Calculated properties

* ZnCoO2 in #156: LDA+U (remark: not the ground state) maximum local spin moment 2.726 μB
* Sn2GeSi in P3m1: SevenNet-0 (machine-learned potential) C44 13.54 GPa
* 1T-HfSe2 in #164, under +0.75% shear between [11-20] and [0001]: B3PW91 calculated minimum direct energy gap 2.567 eV [measured: unstrained HfSe2 (1T, P-3m1): smallest direct gap 2.02 eV (reflectivity)]
* CuAu-ordered InGaSb2 in P-4m2: DFT-PBEsol heat of formation -0.1 eV per atom
* NbTaK2O6 in #99, (001) in-plane biaxial strain of +1%: HSE06@PBE calculated energy band gap 3.4 eV [measured: unstrained KTa0.5Nb0.5O3 (alloy): band gap 3.6 eV]
* Al5InN6 in #8: DFT-PBE (remark: doubtful) mh* (harmonic average over directions) 1.295 m_0
* TiHf2SiO8 in #119: DFT-PBEsol cell parameter a 6.671 Å, c-axis lattice parameter 6.154 Å, crystal density 6.801 g/cm^3, average distance from each atom to its closest neighbor 1.780 Å
* AlGaIn2P4 in #8, (001) in-plane biaxial strain of -3%: DFT-r2SCAN (remark: without LO-TO splitting) highest phonon wavenumber at q = 0 (without LO–TO splitting) 455 cm-1
* ordered Sn0.5Ge0.5Se in #166, +1.5% [1-100] uniaxial strain: DFT (LDA) volume per atom 24 Å³/atom
* Al2TiLa3O9 in #123, -1% [110] uniaxial strain: DFT-PBE average DOS within approximately ±0.4 eV of the Fermi level 0.197 states/eV per atom, spin polarization near the Fermi level 28.24 %, maximum local spin moment 0.509 μB, total energy per atom referenced to zero strain 1.018 meV/atom, uniaxial normal stress (compression negative) -2.709 GPa
* RuCoAl2 in P4/mmm, -2.4% biaxial strain in the (001) plane, other dimensions held: SevenNet-l3i5 (machine-learned potential) total energy per atom referenced to zero strain 21.91 meV/atom, average of the two in-plane principal stresses (tension taken as positive) -12.21 GPa
* ordered In0.625Ga0.375Se in #156: rev-vdW-DF2 volume per atom 28 Å³/atom
* cubic perovskite AlLaO3: DFT-HSE06 calculated energy band gap 5.0 eV [measured: AlLaO3 (R-3c): band gap 5.6 eV (single crystal, optical measurement)]
* BaMnPBi in #139: PET-OMat-S (machine-learned potential) volume per atom 28 Å³/atom
* PtNbS4 in #10: GFN1-xTB (tight binding) (remark: doubtful: it relaxed to a cell whose proportions differ from the given one's by over 8%) lowest zone-centre optic mode frequency (negative when imaginary) -133.4 cm-1
* Ag3CsO2 in #164, (0001) in-plane biaxial strain of -1.6%: DFT-PBE cell parameter a 5.708 Å, c-axis lattice parameter 5.790 Å, crystal density 4.965 g/cm^3, average distance from each atom to its closest neighbor 2.355 Å, shortest Cs–neighbor distance in the first coordination shell 3.665 Å, maximum distance from Cs to its first-shell neighbors 4.065 Å
* Cd4SeSTe2 in #6, (001) in-plane biaxial strain of +1.2%: PET-OMat-S (machine-learned potential) total energy per atom referenced to zero strain 1.782 meV/atom, average of the two in-plane principal stresses (tension taken as positive) 0.739 GPa
* PdSe in P63/mmc: WC calculated energy band gap 0.0 eV [measured: PdSe (P42/m): band gap 0.2 eV (thermal gap)]
* ordered Zn0.5Hg0.5Br2, two-dimensional crystal, +3.6% in-plane biaxial strain: SCAN conduction band minimum below the vacuum level 5.0 eV
* SbFeO2F2 in #15, +2% (100) biaxial strain, out-of-plane dimension fixed: DFT (LDA) (remark: doubtful: the k-points may have missed a band edge, or a crossing of bands) calculated energy band gap 0.7 eV
* BaAg2O2 in I41/amd, +1% biaxial strain in the (110) plane, other dimensions held: PW91 (remark: doubtful: the differences between the cells may be largely numerical noise or rounding) me* 0.75 m_0
* ordered Ga0.5Al0.5N in #156, +2% [1-100] uniaxial strain: DFT-PBE mh* (harmonic average over directions) 0.605 m_0, total energy per atom referenced to zero strain 4.044 meV/atom, uniaxial normal stress (compression negative) 5.915 GPa
* Al4P2AsSb in #25, constrained to the Ga4P2AsSb lattice: SCAN calculated energy band gap 1.2 eV
* ZnCdMg2O4 in #123, +3% (001) biaxial strain, out-of-plane dimension fixed: SevenNet-l3i5 (machine-learned potential) total energy per atom referenced to zero strain 19.68 meV/atom, average of the two in-plane principal stresses (tension taken as positive) 8.721 GPa